Simulation summary

[r²SCAN] CuTaVO6 in P1 (remark: not the ground state): a = 3.732 Å, lattice constant b = 4.995 Å, unit-cell parameter c = 6.424 Å, D_calc = 6.237 g cm⁻³, avg. NN distance rNN = 1.809 Å
[r²SCAN] TiMn2Fe5 in I4/mmm, (001) plane strained biaxially by -1.5% (remark: doubtful): a = 3.525 Å, unit-cell parameter c = 16.54 Å, D_calc = 7.062 g cm⁻³, avg. NN distance rNN = 2.493 Å, smallest first-neighbour distance of manganese = 2.493 Å, longest Mn bond length in the first coordination shell = 2.733 Å
[r²SCAN] In4BNP4 in R3m, -2.4% uniaxial strain along [0001]: a = 3.889 Å, unit-cell parameter c = 47.03 Å, D_calc = 4.917 g cm⁻³, avg. NN distance rNN = 2.260 Å, smallest first-neighbour distance of boron = 1.923 Å, longest B bond length in the first coordination shell = 1.923 Å
[HSE] LaAlTiO5 in C2/c, (001) plane strained biaxially by -1.5%: a = 6.743 Å, lattice constant b = 8.807 Å, unit-cell parameter c = 7.134 Å, D_calc = 4.981 g cm⁻³, avg. NN distance rNN = 1.871 Å, smallest first-neighbour distance of lanthanum = 2.290 Å
[GGA-PBEsol] CoPt2Cu2 in P-3m1, uniaxial strain ε = -2.4% along [0001]: a = 2.682 Å, unit-cell parameter c = 10.27 Å, D_calc = 14.96 g cm⁻³, avg. NN distance rNN = 2.529 Å, smallest first-neighbour distance of platinum = 2.575 Å, longest Pt bond length in the first coordination shell = 2.682 Å
[GGA-PBEsol] Mn2Ru5RhGa4 in Cm, +1% biaxial strain in the (010) plane (remark: not the ground state): a = 8.483 Å, lattice constant b = 5.923 Å, unit-cell parameter c = 6.688 Å, D_calc = 10.39 g cm⁻³, avg. NN distance rNN = 2.547 Å, smallest first-neighbour distance of ruthenium = 2.527 Å
[GGA-PBEsol] Cs2AgLaCl6 in Fm-3m: a = 10.82 Å, D_calc = 3.807 g cm⁻³, avg. NN distance rNN = 2.909 Å
[r²SCAN] Cu2PdAuSn2 in P4/nmm: a = 3.977 Å, unit-cell parameter c = 13.14 Å, D_calc = 10.68 g cm⁻³, avg. NN distance rNN = 2.661 Å
[r²SCAN] HfPdNiGa in F-43m: a = 6.218 Å, D_calc = 11.42 g cm⁻³, avg. NN distance rNN = 2.692 Å
[r²SCAN] HfZrV6Ge4 in Amm2, +2.4% biaxial strain in the (001) plane: a = 5.246 Å, lattice constant b = 5.242 Å, unit-cell parameter c = 13.85 Å, D_calc = 7.551 g cm⁻³, avg. NN distance rNN = 2.617 Å, smallest first-neighbour distance of vanadium = 2.585 Å
[r²SCAN] Zn2GaMg in Pmma, -1% uniaxial strain along [001]: a = 4.051 Å, lattice constant b = 4.034 Å, unit-cell parameter c = 7.991 Å, D_calc = 5.718 g cm⁻³, avg. NN distance rNN = 2.726 Å, smallest first-neighbour distance of magnesium = 2.822 Å
[r²SCAN] Y3Pd2Al in P4/mmm: a = 3.515 Å, unit-cell parameter c = 10.80 Å, D_calc = 6.303 g cm⁻³, avg. NN distance rNN = 3.037 Å
[HSE] AuCoO2 in P63/mmc: a = 2.891 Å, D_calc = 10.95 g cm⁻³, avg. NN distance rNN = 1.955 Å
[r²SCAN] CaLa2RhO6 in R-3, (0001) plane strained biaxially by -0.75%: a = 5.851 Å, unit-cell parameter c = 13.66 Å, D_calc = 6.356 g cm⁻³, avg. NN distance rNN = 2.091 Å, smallest first-neighbour distance of rhodium = 1.990 Å, longest Rh bond length in the first coordination shell = 1.990 Å
[r²SCAN] ZrTiS2 in Pmma: a = 6.752 Å, lattice constant b = 3.338 Å, unit-cell parameter c = 5.803 Å, D_calc = 5.160 g cm⁻³, avg. NN distance rNN = 2.536 Å
[r²SCAN] stannite BeCu2SnS4: a = 5.230 Å, unit-cell parameter c = 10.71 Å, D_calc = 4.341 g cm⁻³, avg. NN distance rNN = 2.212 Å
[r²SCAN] Si4CSn2Ge in P1, Cm atomic arrangement with 67% mixed pairs: a = 3.870 Å, lattice constant b = 6.636 Å, unit-cell parameter c = 6.859 Å, D_calc = 4.329 g cm⁻³, avg. NN distance rNN = 2.236 Å
[HSE06+D3] chlorine (Cl) in Cmce, P = 3 GPa: a = 5.962 Å, lattice constant b = 4.009 Å, unit-cell parameter c = 7.947 Å, D_calc = 2.479 g cm⁻³, avg. NN distance rNN = 1.970 Å, smallest first-neighbour distance of chlorine = 1.970 Å; vs measured: Cl (Cmce): a = 6.223, b = 4.456, c = 8.178 Å (100 K, diffraction, on the paper's own axes); Cl2 (solid, Cmce) at ambient pressure: density 2030 kg/m³ (solid at low temperature)
[GGA-PBEsol] Cs2UI6 in P-3m1: a = 8.240 Å, unit-cell parameter c = 6.829 Å, D_calc = 5.232 g cm⁻³, avg. NN distance rNN = 3.212 Å
[r²SCAN] YbNi2Ge2 in I4/mmm, uniaxial strain ε = -1.5% along [001]: a = 4.036 Å, unit-cell parameter c = 9.684 Å, D_calc = 9.174 g cm⁻³, avg. NN distance rNN = 2.485 Å, smallest first-neighbour distance of nickel = 2.326 Å, longest Ni bond length in the first coordination shell = 2.326 Å; vs measured: unstrained YbNi2Ge2 (tetragonal ThCr2Si2-type, I4/mmm): a = 4.001, c = 9.733 Å
[r²SCAN] BaCo2F6 in P-31m: a = 5.395 Å, unit-cell parameter c = 5.560 Å, D_calc = 4.374 g cm⁻³, avg. NN distance rNN = 2.103 Å
[r²SCAN] titanium carbide (TiC) in P63/mmc: a = 3.043 Å, unit-cell parameter c = 5.366 Å, D_calc = 4.620 g cm⁻³, avg. NN distance rNN = 2.211 Å, smallest first-neighbour distance of carbon = 2.211 Å, longest C bond length in the first coordination shell = 2.211 Å; vs measured: a = 3.06 Å (hexagonal martensite, deformation-induced martensite); TiC (fcc, Fm-3m): density 4.93 g/cm³
[r²SCAN] Nb2PtCo3 in R-3m, uniaxial strain ε = +2% along [1-100]: a = 4.839 Å, unit-cell parameter c = 12.19 Å, D_calc = 11.39 g cm⁻³, avg. NN distance rNN = 2.530 Å, smallest first-neighbour distance of niobium = 2.778 Å, longest Nb bond length in the first coordination shell = 3.069 Å
[r²SCAN] ordered Ba0.5Sr0.5IrO3 in P3m1: a = 5.695 Å, unit-cell parameter c = 5.175 Å, D_calc = 8.057 g cm⁻³, avg. NN distance rNN = 2.155 Å
[GGA-PBEsol] LaBiO2Te in P21/m: a = 7.136 Å, lattice constant b = 4.138 Å, unit-cell parameter c = 8.025 Å, D_calc = 7.453 g cm⁻³, avg. NN distance rNN = 2.501 Å, ∠(a, c) of the conventional cell = 107.4 °
[GGA-PBEsol] Li3Y3Pd2PtSi3 in Cm, ordered Imm2 structure: a = 7.811 Å, lattice constant b = 13.53 Å, unit-cell parameter c = 4.509 Å, D_calc = 6.651 g cm⁻³, avg. NN distance rNN = 2.742 Å
[GGA-PBEsol] Y3CoAlS7 in P63: a = 9.372 Å, unit-cell parameter c = 6.068 Å, D_calc = 4.152 g cm⁻³, avg. NN distance rNN = 2.386 Å
[HSE] Li3AgI4 in Amm2: a = 4.581 Å, lattice constant b = 9.131 Å, unit-cell parameter c = 12.89 Å, D_calc = 3.920 g cm⁻³, avg. NN distance rNN = 2.784 Å
[r²SCAN+D3(BJ)] HfZr2TaSe8 in P2/m: a = 6.406 Å, lattice constant b = 3.690 Å, unit-cell parameter c = 12.39 Å, D_calc = 6.653 g cm⁻³, avg. NN distance rNN = 2.639 Å, ∠(a, c) of the conventional cell = 90.10 °
[r²SCAN] SnGeO4 in Cmmm, -1.2% biaxial strain in the (100) plane: a = 6.473 Å, lattice constant b = 6.472 Å, unit-cell parameter c = 3.014 Å, D_calc = 6.717 g cm⁻³, avg. NN distance rNN = 1.918 Å, smallest first-neighbour distance of germanium = 1.881 Å
[r²SCAN] SrCuSeF in P4/nmm: a = 4.054 Å, unit-cell parameter c = 8.849 Å, D_calc = 5.689 g cm⁻³, avg. NN distance rNN = 2.497 Å, smallest first-neighbour distance of copper = 2.514 Å, longest Cu bond length in the first coordination shell = 2.514 Å; vs measured: a = 4.063, c = 8.842 Å (diffraction)
[GGA-PBEsol] Co3Ni2Cu in P3m1: a = 2.460 Å, unit-cell parameter c = 12.06 Å, D_calc = 9.399 g cm⁻³, avg. NN distance rNN = 2.425 Å